Simulation summary

We ran DFT-PBEsol on the (010) face of Na<sub>2</sub>MnCl<sub>4</sub> in Pbam (5.9 Å thick film) and found that its largest single-site spin moment (m<sub>max</sub>) is 4.281 μ_B. We ran B3LYP on spinel cadmium chromium selenide and found that its largest single-site spin moment (m<sub>max</sub>) is 3.067 μ_B. When a neutral Al vacancy (V<sub>Al</sub>) in lanthanum aluminate in Imma (calculated in a cell of 40 atoms) is calculated with DFT-PBEsol, the largest single-site spin moment (m<sub>max</sub>) is 0.225 μ_B. We ran r²SCAN+rVV10 on a sheet of InCr3O4Cl4 in Pmm2 (2 layers) and found that its largest single-site spin moment (m<sub>max</sub>) is 2.494 μ_B. When AgCrSSe in R3m is calculated with DFT-PBE, the largest single-site spin moment (m<sub>max</sub>) is 2.752 μ_B. We ran DFT-PBE on CdCl2-type NiCl2 in R-3m and found that its largest single-site spin moment (m<sub>max</sub>) is 1.475 μ_B. When it is measured, the ordered moment is 2.11 μB (CdCl2 type, for Ni). We ran LAK on CdCr2S4 in I41/amd and found that its largest single-site spin moment (m<sub>max</sub>) is 3.064 μ_B. Experiment gives CdCr2S4 (normal cubic spinel, Fd-3m) an ordered moment of 3 μB (single crystal, for Cr, 2 K, SQUID magnetometry). When a substitutional Pb impurity at the Al site (Pb<sub>Al</sub>) in zinc blende aluminum phosphide in F-43m (on 1 of 16 sublattice sites) is calculated with PW91, the largest single-site spin moment (m<sub>max</sub>) is 0.161 μ_B.